Formula & Space group & System & Theory & Calculated E$_g$ [eV] & experiment \\
\hline
wurtzite cadmium(II) sulfide & No. 186 & at 1 GPa & DFT (r2SCAN) & 1.64 & CdS (P63mc) at ambient pressure: band gap = 2.4 eV (bulk) \\
CeOPRu & No. 129 & at 15 GPa & DFT (PBEsol) & 0.00 & CeOPRu (P4/nmm) at ambient pressure: band gap = 0 eV (a metal, no gap) \\